DFT results

formula; space group; theory; volume [Å³/atom]; experiment
barium pyroborate; No. 14; r2SCAN; 16.1; -
NaIrF6; C2/m; r2SCAN; 16.0; -
Ag2BiAlSe4; No. 31; r²SCAN+rVV10; 26.8; -
ScRhAu2; No. 139; r2SCAN; 16.6; -
LaCu2Au; No. 63; r2SCAN; 19.3; -
La2Pd3Al; No. 194; r2SCAN; 20.2; -
Al2Ge2O7; No. 12; r2SCAN; 10.7; Al2Ge2O7 (C2/c): volume 11.39 Å³/atom (diffraction)
Ca2Pd3SnGe4; No. 115; r2SCAN; 19.7; -
Ni3P2Se8; P-3m1; r²SCAN+rVV10; 23.7; -
CsGeAsTe3; No. 11; r²SCAN+rVV10; 35.3; -
BaSiAs3; P1; r²SCAN+rVV10; 27.4; -
Ag4Au5; No. 139; r2SCAN; 17.5; -